Relaxed structures from a DFT study of Na on Be's site in BeO (P63mc)

They can include metastable forms and reference structures, such as a clean host or a free molecule. Learned potentials proposed many of the starting structures, and made any amorphous part.

A periodic cell (Be51NaO52, charge -1), relaxed in r2SCAN with forces of up to 0.15 eV/Å left:
104
Lattice="6.7271 6.991 0 -2.6908 9.3213 0 4.0363 2.3303 8.741" pbc="T T T"
Be 2.729 10.877 0
Be 4.018 13.239 0
O 1.346 3.882 1.649
O 0.001 6.21 1.644
O 2.696 6.218 1.65
O -1.346 8.547 1.644
O 1.34 8.546 1.644
O 4.036 8.547 1.645
O 5.387 10.88 1.647
O 4.032 3.875 1.652
O 5.373 6.217 1.651
O 0 10.87 1.651
O 2.701 10.878 1.654
O 4.029 13.213 1.654
O 6.726 8.546 1.945
Be 2.684 3.099 2.185
Be 1.347 5.435 2.174
Be 4.037 5.433 2.186
Be -0.004 7.768 2.174
Be 2.693 7.774 2.175
Be 5.381 7.773 2.231
Be -1.351 10.098 2.232
Be 1.346 10.098 2.174
Be 4.051 10.095 2.177
Be 6.727 10.096 2.232
Be 2.687 12.431 2.188
Be 5.382 12.428 2.176
Be 4.034 14.773 2.173
O 2.691 3.104 3.846
O 1.348 5.444 3.82
O 4.032 5.426 3.842
O 0.002 7.762 3.828
O 2.686 7.774 3.825
O 1.354 10.094 3.819
O 4.045 10.095 3.83
O 2.687 12.43 3.841
O 5.381 12.434 3.825
O 4.038 14.765 3.822
O 8.102 7.745 3.881
O 5.348 7.752 3.881
O 6.724 10.137 3.883
Be 6.728 8.547 4.344
Be 1.343 3.898 4.374
Be 4.032 3.88 4.408
Be 2.686 6.221 4.357
Be 5.381 6.21 4.374
Be 1.342 8.545 4.364
Be 4.028 8.542 4.383
Be 0.009 10.863 4.373
Be 2.695 10.865 4.356
Be 5.377 10.886 4.383
Be 4.041 13.214 4.355
Be 6.73 13.204 4.363
Be 5.386 15.526 4.38
O 2.675 6.235 5.986
O 5.408 6.22 5.997
O 1.337 8.548 6.012
O 4.033 8.54 6.026
O 9.42 8.524 5.997
O 6.734 8.553 6.015
O 2.69 10.847 5.984
O 5.366 10.883 6.026
O 8.056 10.897 5.998
O 4.061 13.214 5.983
O 6.734 13.208 6.011
O 5.383 15.521 6.023
O 4.036 3.883 6.08
Be 1.342 10.105 6.548
Be 2.746 12.396 6.547
Be 8.084 12.434 6.549
Be 4.039 5.5 6.555
Be 2.681 7.777 6.557
Be 5.394 7.771 6.553
Be 8.069 7.758 6.551
Be 4.032 10.091 6.561
Be 6.721 10.105 6.553
Be 9.365 10.069 6.558
Be 5.391 12.434 6.559
Be 4.034 14.748 6.553
Be 6.727 14.757 6.554
O 4.035 5.76 8.102
O 9.139 9.937 8.105
O 2.974 12.265 8.095
O 6.715 5.41 8.201
O 8.037 7.7 8.203
O 2.649 7.831 8.204
O 5.417 7.81 8.203
O 4.055 10.046 8.203
O 6.672 10.107 8.202
O 5.46 12.434 8.206
O 8.099 12.433 8.199
O 6.73 14.76 8.205
O 8.06 17.111 8.199
Na 4.041 3.882 8.699
Be 5.381 6.26 8.719
Be 4.043 8.531 8.728
Be 9.359 8.521 8.721
Be 6.735 8.558 8.73
Be 2.734 10.852 8.718
Be 5.366 10.875 8.728
Be 8.031 10.852 8.717
Be 4.085 13.167 8.723
Be 9.427 13.266 8.721
Be 5.362 15.504 8.737

A periodic cell (Be51NaO52, charge +1, atomic moments summing to 1.7 μB), relaxed in r2SCAN with forces of up to 0.14 eV/Å left:
104
Lattice="6.7271 6.991 0 -2.6908 9.3213 0 4.0363 2.3303 8.741" pbc="T T T"
Be 1.392 3.929 0.015
Be -0.008 6.214 0.003
Be 2.697 6.212 0.007
Be 5.328 6.153 0.005
Be -1.32 8.488 0.005
Be 1.344 8.548 0.001
Be 3.972 8.549 0.007
Be 0.085 10.853 0.004
Be 2.724 10.883 0.002
Be 5.351 10.953 0.004
Be 1.341 13.172 0.003
Be 4.01 13.228 0.003
O 0 6.213 1.641
O 2.693 6.212 1.648
O 5.374 6.219 1.65
O 1.344 8.545 1.642
O 4.04 8.544 1.645
O -1.348 8.55 1.644
O -0.003 10.87 1.649
O 2.701 10.878 1.65
O 5.392 10.876 1.643
O 4.031 13.212 1.648
O 1.346 3.878 1.65
O 4.032 3.877 1.651
O 6.728 8.544 1.963
Be 2.698 3.103 2.195
Be 1.345 5.444 2.186
Be 4.031 5.427 2.193
Be 5.347 7.75 2.243
Be 0.003 7.765 2.184
Be 2.685 7.768 2.185
Be -1.311 10.076 2.238
Be 1.355 10.095 2.181
Be 4.041 10.1 2.184
Be 6.728 10.136 2.242
Be 2.689 12.43 2.189
Be 5.38 12.437 2.184
Be 4.035 14.761 2.185
O 2.695 3.107 3.85
O 1.347 5.44 3.823
O 4.036 5.428 3.848
O -0.002 7.765 3.826
O 2.687 7.773 3.825
O 1.348 10.097 3.821
O 4.042 10.097 3.826
O 2.686 12.431 3.844
O 5.381 12.431 3.824
O 4.038 14.763 3.824
O 5.362 7.758 3.876
O 8.088 7.755 3.877
O 6.726 10.119 3.877
Be 1.351 3.9 4.368
Be 4.038 3.881 4.389
Be 2.684 6.223 4.353
Be 5.387 6.204 4.369
Be 1.34 8.545 4.359
Be 4.022 8.548 4.374
Be 6.727 8.545 4.379
Be 0.015 10.87 4.368
Be 2.691 10.867 4.351
Be 5.369 10.888 4.375
Be 4.044 13.21 4.353
Be 6.728 13.207 4.36
Be 5.385 15.518 4.377
O 2.676 6.234 5.993
O 5.404 6.222 6.003
O 4.032 8.542 6.017
O 6.73 8.548 6.026
O 9.413 8.525 6.004
O 1.337 8.55 6.01
O 2.69 10.85 5.99
O 5.372 10.88 6.019
O 8.055 10.89 6.004
O 4.06 13.212 5.99
O 6.736 13.21 6.01
O 5.381 15.525 6.021
O 4.036 3.886 6.111
Be 2.633 3.076 6.514
Be 4.035 5.511 6.504
Be 8.063 7.749 6.543
Be 2.677 7.788 6.536
Be 5.384 7.779 6.531
Be 1.342 10.096 6.538
Be 4.038 10.09 6.537
Be 6.711 10.1 6.536
Be 2.758 12.392 6.507
Be 5.402 12.433 6.539
Be 8.073 12.439 6.535
Be 4.043 14.751 6.54
Be 6.729 14.758 6.547
O 4.044 5.8 8.102
O 9.113 9.928 8.106
O 2.998 12.252 8.098
O 6.713 5.413 8.202
O 8.031 7.715 8.201
O 2.663 7.827 8.195
O 5.381 7.803 8.194
O 4.058 10.074 8.193
O 6.686 10.081 8.194
O 5.452 12.424 8.197
O 8.104 12.426 8.197
O 6.729 14.757 8.203
O 8.058 17.115 8.2
Na 4.042 3.892 8.682

A periodic cell (Be51NaO52, charge +3), relaxed in r2SCAN with forces of up to 0.10 eV/Å left:
104
Lattice="6.7271 6.991 0 -2.6908 9.3213 0 4.0363 2.3303 8.741" pbc="T T T"
Be 1.382 3.916 0.014
Be -0.008 6.199 0.009
Be 2.706 6.212 0.013
Be 5.336 6.16 0.007
Be -1.328 8.497 0.012
Be 3.983 8.547 0.009
Be 1.337 8.553 0.011
Be 0.074 10.852 0.01
Be 2.728 10.89 0.005
Be 5.365 10.943 0.003
Be 1.346 13.167 0.009
Be 4.009 13.227 0.007
O 4.033 3.875 1.649
O -0.002 6.214 1.639
O 2.697 6.215 1.647
O -1.348 8.548 1.644
O 1.343 8.546 1.641
O 4.039 8.545 1.647
O 0 10.872 1.648
O 2.701 10.878 1.648
O 5.387 10.878 1.644
O 4.027 13.213 1.646
O 1.347 3.883 1.651
O 5.372 6.218 1.65
O 6.727 8.546 1.984
Be 2.699 3.106 2.193
Be 1.346 5.447 2.183
Be 4.03 5.424 2.193
Be 5.348 7.747 2.238
Be 0.001 7.767 2.187
Be 2.683 7.77 2.187
Be -1.31 10.079 2.229
Be 1.356 10.098 2.183
Be 4.042 10.1 2.185
Be 6.73 10.138 2.233
Be 2.69 12.43 2.192
Be 5.377 12.439 2.184
Be 4.034 14.76 2.183
O 2.698 3.108 3.846
O 1.348 5.443 3.817
O 4.036 5.426 3.846
O 0 7.765 3.823
O 2.686 7.774 3.824
O 1.35 10.095 3.818
O 4.044 10.095 3.826
O 2.688 12.429 3.842
O 5.384 12.43 3.82
O 4.04 14.761 3.819
O 5.361 7.757 3.886
O 8.089 7.754 3.88
O 6.726 10.12 3.885
Be 4.051 13.209 4.349
Be 1.365 3.904 4.358
Be 4.046 3.874 4.39
Be 2.689 6.219 4.351
Be 5.393 6.191 4.362
Be 1.344 8.539 4.362
Be 4.023 8.543 4.378
Be 6.731 8.542 4.373
Be 0.026 10.869 4.359
Be 2.696 10.862 4.351
Be 5.375 10.889 4.375
Be 6.734 13.204 4.36
Be 5.391 15.509 4.372
O 2.672 6.234 5.986
O 5.403 6.226 5.996
O 1.337 8.55 6.008
O 4.031 8.542 6.019
O 6.729 8.55 6.019
O 9.411 8.523 5.996
O 2.687 10.848 5.983
O 5.369 10.881 6.019
O 8.049 10.891 5.995
O 4.062 13.217 5.98
O 6.731 13.211 6.006
O 5.38 15.528 6.019
O 4.036 3.884 6.099
Be 2.63 3.078 6.521
Be 4.031 5.515 6.521
Be 2.676 7.788 6.543
Be 5.38 7.782 6.537
Be 8.06 7.755 6.544
Be 1.343 10.098 6.544
Be 4.034 10.095 6.542
Be 6.707 10.102 6.539
Be 2.761 12.397 6.516
Be 5.395 12.436 6.543
Be 8.067 12.443 6.537
Be 4.04 14.753 6.542
Be 6.727 14.759 6.548
O 4.04 5.782 8.104
O 9.117 9.931 8.103
O 2.988 12.256 8.093
O 6.714 5.421 8.197
O 8.029 7.714 8.196
O 2.659 7.831 8.193
O 5.386 7.81 8.192
O 4.055 10.074 8.192
O 6.675 10.085 8.191
O 5.446 12.425 8.197
O 8.093 12.427 8.196
O 6.726 14.759 8.2
O 8.057 17.111 8.197
Na 4.041 3.883 8.711

A periodic cell (Be51NaO52, atomic moments summing to 0.9 μB), relaxed in r2SCAN with forces of up to 0.38 eV/Å left:
104
Lattice="6.7271 6.991 0 -2.6908 9.3213 0 4.0363 2.3303 8.741" pbc="T T T"
Be 2.722 10.88 -0.001
Be 1.333 13.176 0
Be 4.019 13.232 0
O 0 6.21 1.646
O -1.346 8.549 1.649
O 1.343 8.546 1.647
O 4.039 8.545 1.646
O 5.389 10.877 1.647
O 1.344 3.88 1.651
O 4.033 3.876 1.653
O 2.695 6.215 1.651
O 5.373 6.217 1.65
O 0 10.869 1.654
O 2.702 10.878 1.65
O 4.029 13.212 1.65
O 6.726 8.543 1.946
Be 2.689 3.101 2.188
Be 1.346 5.438 2.18
Be 4.034 5.43 2.19
Be 0 7.766 2.18
Be 2.691 7.771 2.181
Be 5.372 7.764 2.235
Be -1.339 10.093 2.235
Be 1.352 10.097 2.179
Be 4.046 10.096 2.182
Be 6.727 10.107 2.236
Be 2.688 12.429 2.189
Be 5.38 12.433 2.181
Be 4.034 14.767 2.178
O 2.691 3.106 3.845
O 1.347 5.442 3.821
O 4.034 5.426 3.845
O 0 7.764 3.829
O 2.686 7.773 3.826
O 1.351 10.097 3.821
O 4.044 10.095 3.829
O 2.687 12.431 3.841
O 5.381 12.432 3.825
O 4.038 14.764 3.823
O 8.095 7.75 3.877
O 5.355 7.755 3.876
O 6.724 10.127 3.877
Be 1.343 3.897 4.37
Be 4.034 3.878 4.392
Be 2.685 6.222 4.354
Be 5.385 6.209 4.37
Be 1.341 8.546 4.362
Be 4.028 8.543 4.377
Be 6.727 8.546 4.36
Be 0.009 10.866 4.371
Be 2.694 10.867 4.354
Be 5.375 10.886 4.378
Be 4.043 13.212 4.354
Be 6.729 13.205 4.361
Be 5.385 15.525 4.378
O 2.675 6.235 5.988
O 5.404 6.221 5.999
O 4.032 8.539 6.02
O 9.416 8.525 6
O 1.336 8.55 6.011
O 6.734 8.551 6.02
O 2.691 10.85 5.987
O 5.369 10.882 6.022
O 8.057 10.893 6
O 4.062 13.213 5.986
O 6.737 13.211 6.01
O 5.383 15.523 6.022
O 4.034 3.885 6.088
Be 2.635 3.077 6.535
Be 4.036 5.504 6.524
Be 2.678 7.784 6.548
Be 5.39 7.776 6.542
Be 8.066 7.753 6.548
Be 1.342 10.102 6.545
Be 4.036 10.088 6.548
Be 6.716 10.103 6.544
Be 2.751 12.396 6.523
Be 5.399 12.434 6.548
Be 8.078 12.435 6.544
Be 4.038 14.75 6.546
Be 6.728 14.758 6.555
O 4.038 5.785 8.097
O 9.123 9.934 8.104
O 2.998 12.252 8.092
O 6.716 5.414 8.202
O 8.035 7.711 8.205
O 2.66 7.826 8.202
O 5.4 7.803 8.199
O 4.056 10.062 8.198
O 6.68 10.094 8.198
O 5.451 12.426 8.203
O 8.099 12.429 8.201
O 6.73 14.76 8.21
O 8.058 17.113 8.202
Na 4.036 3.887 8.683
Be 5.407 6.26 8.74
Be 4.039 8.542 8.738
Be 9.363 8.506 8.734
Be 6.731 8.55 8.74
Be 2.724 10.832 8.738
Be 5.374 10.873 8.738
Be 8.018 10.864 8.734
Be 4.103 13.179 8.738
Be 9.405 13.274 8.737

A periodic cell (Be51NaO52, charge +2, atomic moments summing to 0.9 μB), relaxed in r2SCAN with forces of up to 0.19 eV/Å left:
104
Lattice="6.7271 6.991 0 -2.6908 9.3213 0 4.0363 2.3303 8.741" pbc="T T T"
Be 1.395 3.937 0.018
Be 5.344 6.11 0.025
Be 0.004 6.2 0.004
Be 2.692 6.214 0.008
Be -1.31 8.465 0.015
Be 1.337 8.561 0.004
Be 3.939 8.583 0.025
Be 0.099 10.874 0.012
Be 2.724 10.895 0.004
Be 5.351 10.954 0.012
Be 1.352 13.167 0.013
Be 4.016 13.221 0.005
O 0.001 6.217 1.639
O 2.698 6.218 1.642
O 5.376 6.224 1.646
O 1.351 8.546 1.636
O 4.047 8.547 1.641
O -1.342 8.552 1.642
O 0.004 10.87 1.647
O 2.708 10.88 1.646
O 5.392 10.881 1.644
O 4.032 13.218 1.646
O 1.346 3.886 1.651
O 4.034 3.878 1.653
O 6.732 8.548 1.985
Be 2.696 3.109 2.195
Be 4.023 5.423 2.197
Be 1.347 5.456 2.187
Be 0.014 7.761 2.189
Be 2.681 7.767 2.191
Be -1.272 10.059 2.242
Be 1.37 10.095 2.183
Be 4.043 10.11 2.194
Be 6.729 10.182 2.245
Be 2.693 12.432 2.193
Be 5.38 12.449 2.188
Be 4.04 14.759 2.192
Be 5.314 7.733 2.257
O 2.697 3.111 3.848
O 1.345 5.445 3.821
O 4.036 5.428 3.848
O 0.003 7.769 3.826
O 2.692 7.773 3.825
O 1.349 10.095 3.819
O 4.04 10.098 3.829
O 2.685 12.432 3.849
O 5.384 12.432 3.825
O 4.04 14.762 3.824
O 5.363 7.76 3.868
O 8.084 7.757 3.864
O 6.723 10.117 3.866
Be 2.693 10.867 4.348
Be 1.353 3.909 4.357
Be 4.04 3.882 4.377
Be 2.684 6.224 4.353
Be 5.39 6.195 4.371
Be 1.344 8.544 4.364
Be 6.725 8.547 4.383
Be 4.017 8.556 4.38
Be 0.022 10.873 4.354
Be 5.363 10.893 4.374
Be 4.046 13.209 4.35
Be 6.729 13.21 4.363
Be 5.387 15.508 4.376
O 2.679 6.231 5.994
O 5.399 6.221 6.001
O 4.037 8.545 6.018
O 6.726 8.548 6.01
O 9.409 8.522 5.991
O 1.342 8.551 6.016
O 2.688 10.855 5.993
O 5.374 10.878 6.016
O 8.048 10.89 5.992
O 4.055 13.213 5.992
O 6.735 13.208 6.014
O 5.378 15.528 6.019
O 4.026 3.876 6.132
Be 2.611 3.069 6.461
Be 4.035 5.511 6.5
Be 8.055 7.749 6.524
Be 2.682 7.786 6.535
Be 5.383 7.777 6.538
Be 1.341 10.094 6.532
Be 4.04 10.09 6.534
Be 6.707 10.098 6.522
Be 2.755 12.395 6.484
Be 5.401 12.434 6.533
Be 8.072 12.443 6.53
Be 4.038 14.754 6.534
Be 6.729 14.758 6.542
O 4.043 5.768 8.117
O 9.056 9.896 8.091
O 2.994 12.257 8.104
O 6.717 5.422 8.201
O 8.039 7.728 8.19
O 2.669 7.82 8.198
O 5.396 7.801 8.199
O 4.061 10.07 8.195
O 6.696 10.086 8.188
O 5.447 12.432 8.197
O 8.105 12.426 8.201
O 6.732 14.764 8.201
O 8.065 17.12 8.201
Na 4.007 3.848 8.694

A periodic cell (Be51NaO52, charge +2, atomic moments summing to 0.9 μB), relaxed in r2SCAN with forces of up to 0.12 eV/Å left:
104
Lattice="6.7271 6.991 0 -2.6908 9.3213 0 4.0363 2.3303 8.741" pbc="T T T"
Be 1.399 3.932 0.016
Be 5.331 6.143 0.006
Be -0.008 6.199 0.002
Be 2.707 6.216 0.004
Be -1.325 8.457 0.012
Be 1.341 8.55 0.003
Be 3.968 8.566 0.011
Be 0.101 10.88 0.011
Be 2.724 10.896 0.004
Be 5.345 10.958 0.002
Be 1.344 13.175 0.006
Be 4.006 13.223 0.002
O 1.342 3.877 1.65
O -0.003 6.216 1.637
O 2.694 6.215 1.642
O 5.374 6.224 1.647
O 1.342 8.547 1.637
O 4.043 8.546 1.644
O -1.348 8.554 1.639
O -0.007 10.87 1.645
O 2.7 10.878 1.646
O 5.393 10.875 1.641
O 4.029 13.215 1.646
O 4.029 3.875 1.651
O 6.728 8.544 2.028
Be 2.698 3.108 2.197
Be 4.023 5.421 2.191
Be 1.347 5.454 2.183
Be 0.01 7.759 2.188
Be 2.677 7.766 2.185
Be 1.365 10.093 2.183
Be 4.038 10.105 2.187
Be 2.689 12.432 2.189
Be 5.377 12.447 2.183
Be 4.032 14.757 2.186
Be 5.3 7.723 2.252
Be -1.264 10.049 2.251
Be 6.727 10.19 2.254
O 2.699 3.112 3.847
O 1.344 5.441 3.816
O 4.038 5.432 3.842
O -0.003 7.768 3.824
O 2.688 7.774 3.82
O 1.342 10.096 3.816
O 4.037 10.099 3.823
O 2.686 12.432 3.843
O 5.384 12.428 3.821
O 4.039 14.76 3.82
O 5.365 7.763 3.874
O 8.081 7.759 3.873
O 6.726 10.114 3.876
Be 2.682 6.224 4.349
Be 2.686 10.867 4.344
Be 4.045 13.206 4.345
Be 1.362 3.909 4.367
Be 4.043 3.886 4.378
Be 5.39 6.19 4.367
Be 1.339 8.545 4.362
Be 6.724 8.548 4.4
Be 4.008 8.558 4.374
Be 0.025 10.882 4.367
Be 5.358 10.892 4.374
Be 6.728 13.207 4.361
Be 5.382 15.502 4.38
O 2.677 6.232 5.989
O 5.401 6.222 5.998
O 4.035 8.544 6.014
O 6.727 8.549 6.019
O 9.411 8.529 5.999
O 1.339 8.552 6.011
O 2.69 10.851 5.985
O 5.377 10.877 6.013
O 8.056 10.889 5.998
O 4.059 13.211 5.987
O 6.734 13.208 6.011
O 5.378 15.529 6.02
O 4.041 3.883 6.118
Be 2.632 3.077 6.5
Be 4.033 5.511 6.496
Be 2.678 7.785 6.533
Be 5.382 7.777 6.532
Be 8.062 7.753 6.542
Be 1.342 10.094 6.533
Be 4.041 10.089 6.526
Be 6.716 10.099 6.535
Be 2.758 12.388 6.474
Be 5.403 12.431 6.528
Be 8.074 12.44 6.53
Be 4.041 14.752 6.536
Be 6.731 14.758 6.542
O 4.043 5.779 8.109
O 9.124 9.94 8.112
O 3.007 12.241 8.097
O 6.713 5.415 8.204
O 8.04 7.72 8.2
O 2.66 7.826 8.196
O 5.386 7.798 8.194
O 4.059 10.072 8.19
O 6.69 10.087 8.195
O 5.439 12.423 8.194
O 8.096 12.429 8.2
O 6.724 14.76 8.2
O 8.059 17.116 8.201
Na 4.06 3.877 8.731

A periodic cell (Be111NaO112, charge -1), relaxed in r2SCAN:
224
Lattice="-1.3454 11.6517 -4.3705 -9.4179 6.991 4.3705 9.4179 -2.3303 8.741" pbc="T T T"
O -1.346 8.547 -2.721
O -2.696 10.873 -2.717
O 0.005 10.873 -2.717
O -4.04 13.201 -2.717
Be -1.345 10.11 -2.193
Be -2.687 12.43 -2.132
O 0 3.445 -0.639
O -1.382 5.513 -0.534
O -2.7 7.789 -0.534
O 0.001 7.788 -0.533
O -4.042 10.096 -0.532
O -1.346 10.105 -0.529
O 1.35 10.097 -0.532
O -5.385 12.424 -0.532
O -2.722 12.409 -0.475
O -6.713 14.739 -0.534
Na 0.002 1.556 -0.04
Be -1.339 3.948 -0.017
Be -2.705 6.241 0.004
Be 0.001 6.234 -0.008
Be -4.04 8.551 0
Be -1.347 8.555 -0.002
Be 1.352 8.55 -0.001
Be -5.381 10.875 0
Be -2.697 10.87 0.016
Be 0.005 10.869 0.016
Be -6.723 13.198 0.001
Be -4.042 13.201 0.017
Be -8.056 15.508 0.003
O -4.026 8.547 1.65
O -6.697 8.556 1.622
O -8.047 10.895 1.621
O 2.679 10.877 1.649
O -5.379 15.538 1.65
O -4.033 3.881 1.651
O -1.343 3.889 1.655
O 1.345 3.887 1.655
O -5.379 6.211 1.654
O -2.693 6.221 1.657
O 0.001 6.218 1.651
O 2.697 6.218 1.659
O -1.341 8.545 1.653
O 1.347 8.545 1.653
O 4.036 8.546 1.654
O -5.374 10.879 1.652
O -2.69 10.868 1.667
O -0.003 10.867 1.666
O -9.419 13.209 1.653
O -6.719 13.213 1.65
O -4.041 13.21 1.666
O -1.345 13.204 1.657
O -8.067 15.529 1.656
O 0 1.553 1.957
Be 1.341 0.778 2.239
Be -2.679 3.1 2.178
Be 0 3.101 2.24
Be 2.68 3.098 2.178
Be -4.031 5.434 2.187
Be -1.343 5.435 2.183
Be 1.346 5.434 2.184
Be 4.033 5.428 2.187
Be -5.368 7.768 2.19
Be -2.686 7.77 2.189
Be 0.003 7.767 2.185
Be 2.691 7.768 2.19
Be -6.728 10.098 2.181
Be -4.036 10.098 2.191
Be -1.347 10.095 2.194
Be 1.341 10.098 2.191
Be 4.024 10.102 2.19
Be -8.064 12.44 2.189
Be -5.382 12.429 2.191
Be -2.689 12.429 2.184
Be -0.002 12.429 2.184
Be -9.418 14.765 2.186
Be -6.721 14.762 2.189
Be -4.038 14.761 2.193
Be -8.074 17.091 2.183
O -7.781 7.599 3.732
O 6.438 9.93 3.732
O 4.044 0.777 3.839
O -2.683 3.102 3.842
O 2.686 3.099 3.843
O 5.381 3.104 3.837
O -6.681 5.366 3.837
O -4.018 5.428 3.837
O -1.343 5.442 3.84
O 1.346 5.44 3.841
O 4.024 5.415 3.839
O 5.338 7.698 3.835
O -5.298 7.762 3.836
O -2.667 7.77 3.84
O 0.002 7.766 3.838
O 2.677 7.76 3.839
O -6.731 10.096 3.831
O -4.032 10.101 3.841
O -1.348 10.097 3.845
O 1.324 10.097 3.841
O 3.955 10.094 3.836
O -5.377 12.43 3.841
O -2.688 12.428 3.838
O -0.002 12.428 3.838
O -8.034 12.504 3.837
O -6.712 14.778 3.84
O -4.038 14.757 3.837
O 1.377 0.756 3.896
O 0.001 3.143 3.898
Be 4.036 -0.775 4.37
Be 2.698 1.548 4.387
Be 0.001 1.552 4.355
Be 5.384 1.552 4.372
Be -4.027 3.877 4.368
Be -1.346 3.892 4.388
Be 1.348 3.89 4.389
Be 4.029 3.872 4.37
Be -8.014 6.187 4.353
Be -5.365 6.204 4.362
Be -2.682 6.215 4.371
Be 0.002 6.212 4.373
Be 2.688 6.209 4.371
Be 5.367 6.188 4.372
Be -6.675 8.507 4.353
Be -4.007 8.545 4.374
Be -1.335 8.544 4.375
Be 1.341 8.543 4.373
Be 4.024 8.537 4.362
Be 6.672 8.518 4.352
Be 5.332 10.838 4.353
Be -8.079 10.939 4.353
Be -5.39 10.869 4.369
Be -2.693 10.877 4.373
Be -0.008 10.877 4.373
Be 2.663 10.875 4.376
Be -6.71 13.23 4.376
Be -4.034 13.202 4.372
Be -1.345 13.206 4.372
Be 1.346 13.204 4.372
Be -5.374 15.545 4.374
Be -2.688 15.529 4.367
O 6.699 -0.764 5.993
O 2.696 1.557 6.036
O 5.376 1.559 6.023
O -1.351 3.891 6.038
O 1.353 3.89 6.039
O 4.035 3.881 6.021
O 6.72 3.893 6.018
O -5.377 6.212 6.019
O -2.687 6.216 6.024
O 0.002 6.215 6.026
O 2.69 6.212 6.024
O 5.376 6.209 6.024
O -6.723 8.539 6.024
O -4.029 8.546 6.025
O -1.339 8.544 6.026
O 1.343 8.543 6.024
O 4.034 8.543 6.017
O -5.384 10.868 6.021
O -2.692 10.872 6.022
O -0.003 10.873 6.022
O 2.685 10.871 6.026
O -4.04 13.191 6.019
O -1.345 13.195 6.022
O 1.35 13.193 6.019
O -2.695 15.503 5.993
Be 4.037 0.777 6.561
Be 6.729 0.777 6.552
Be 0.001 3.105 6.552
Be 2.695 3.107 6.564
Be 5.381 3.109 6.558
Be 8.065 3.119 6.56
Be -4.035 5.438 6.553
Be -1.342 5.441 6.569
Be 1.344 5.441 6.569
Be 4.036 5.434 6.557
Be 6.724 5.444 6.555
Be -5.383 7.768 6.553
Be -2.689 7.769 6.556
Be 0.002 7.764 6.566
Be 2.693 7.768 6.553
Be 5.383 7.77 6.553
Be -4.039 10.096 6.556
Be -1.346 10.099 6.556
Be 1.343 10.098 6.558
Be 4.04 10.097 6.554
Be -2.691 12.426 6.556
Be 0.002 12.426 6.557
Be 2.696 12.422 6.557
Be -4.04 14.745 6.559
Be -1.345 14.758 6.551
O 4.033 0.778 8.21
O 6.731 0.776 8.202
O 0 3.102 8.197
O 2.693 3.105 8.208
O 5.377 3.111 8.209
O -4.035 5.441 8.201
O -1.341 5.442 8.218
O 1.343 5.44 8.219
O 4.037 5.434 8.203
O -2.691 7.771 8.197
O 0.001 7.764 8.216
O 2.695 7.77 8.195
O -1.347 10.1 8.202
O 1.343 10.1 8.203
O -2.692 12.421 8.206
O 0.001 12.42 8.208
O -1.344 14.76 8.201
Be 5.39 1.55 8.739
Be 1.344 3.876 8.738
Be 4.034 3.883 8.745
Be -2.695 6.221 8.738
Be 2.697 6.219 8.737
Be -1.35 8.548 8.737
Be 1.353 8.547 8.737
Be -2.691 10.874 8.741
Be -0.002 10.872 8.743
Be -1.345 13.212 8.738
Be 0.001 6.215 8.788
O 1.351 3.851 10.364
O -1.37 8.565 10.363
O 0.001 6.215 10.457
Be 2.696 3.093 10.931
Be -1.402 5.404 10.929
Be 1.405 5.403 10.929
Be 0.001 7.836 10.929

A periodic cell (Be51NaO52, charge +1, net moment 2 μB), relaxed in HSE06 with forces of up to 0.18 eV/Å left:
104
Lattice="6.7271 6.991 0 -2.6908 9.3213 0 4.0363 2.3303 8.741" pbc="T T T"
Be 5.352 6.082 0.045
Be 0.004 6.222 0.011
Be 2.702 6.212 0.014
Be 1.322 8.551 0.002
Be 2.707 10.885 0.011
Be 5.299 10.988 0.05
Be 1.35 13.161 0.01
Be 4.017 13.231 0.009
Be 1.466 3.947 0.056
Be 3.914 8.585 0.052
O 0.004 6.208 1.649
O 2.697 6.213 1.649
O -1.34 8.543 1.648
O 1.348 8.541 1.642
O 5.388 10.877 1.649
O 4.037 13.207 1.65
O 1.358 3.879 1.659
O 4.039 3.877 1.655
O 5.378 6.212 1.655
O 4.036 8.546 1.65
O 0.008 10.871 1.656
O 2.705 10.877 1.653
O 6.721 8.549 1.881
Be 2.701 3.088 2.198
Be 1.345 5.443 2.19
Be 4.036 5.427 2.197
Be -0.001 7.77 2.185
Be 2.684 7.77 2.192
Be 5.393 7.774 2.244
Be -1.351 10.098 2.214
Be 1.349 10.095 2.182
Be 4.04 10.101 2.202
Be 6.73 10.085 2.244
Be 2.696 12.427 2.195
Be 5.386 12.437 2.196
Be 4.052 14.764 2.184
O 1.344 5.443 3.823
O 0.004 7.764 3.832
O 2.689 7.77 3.827
O 1.352 10.091 3.822
O 4.042 10.098 3.833
O 2.685 12.431 3.849
O 5.383 12.432 3.83
O 4.041 14.76 3.822
O 2.695 3.106 3.855
O 4.034 5.426 3.85
O 8.094 7.75 3.866
O 5.358 7.755 3.877
O 6.726 10.127 3.875
Be 2.677 6.225 4.34
Be 6.733 8.544 4.346
Be 1.336 3.899 4.356
Be 4.039 3.878 4.372
Be 5.397 6.212 4.352
Be 1.342 8.545 4.36
Be 4.031 8.546 4.375
Be 0.007 10.852 4.353
Be 2.692 10.864 4.361
Be 5.376 10.885 4.379
Be 4.044 13.211 4.361
Be 6.726 13.21 4.364
Be 5.388 15.527 4.37
O 2.677 6.236 5.986
O 5.405 6.221 5.993
O 1.338 8.549 6.015
O 4.036 8.541 6.022
O 6.731 8.547 6.018
O 9.414 8.524 5.998
O 2.689 10.855 5.996
O 5.371 10.88 6.025
O 8.051 10.888 6
O 4.058 13.212 5.995
O 6.736 13.203 6.018
O 5.385 15.521 6.023
O 4.016 3.899 6.126
Be 2.629 3.072 6.42
Be 4.04 5.512 6.409
Be 8.063 7.743 6.527
Be 2.679 7.793 6.528
Be 5.392 7.779 6.522
Be 1.35 10.098 6.54
Be 6.704 10.098 6.523
Be 8.073 12.437 6.529
Be 4.048 14.744 6.544
Be 6.731 14.754 6.548
Be 4.035 10.093 6.554
Be 2.775 12.382 6.56
Be 5.394 12.431 6.556
O 4.055 5.861 8.099
O 9.045 9.882 8.095
O 2.934 12.291 8.124
O 6.726 5.42 8.209
O 8.047 7.726 8.202
O 2.672 7.813 8.196
O 5.39 7.776 8.198
O 4.067 10.048 8.206
O 6.71 10.082 8.196
O 5.457 12.425 8.211
O 8.123 12.419 8.206
O 6.736 14.755 8.209
O 8.063 17.106 8.203
Na 3.96 3.938 8.608
Be 2.744 10.859 8.735
Be 4.086 13.158 8.74
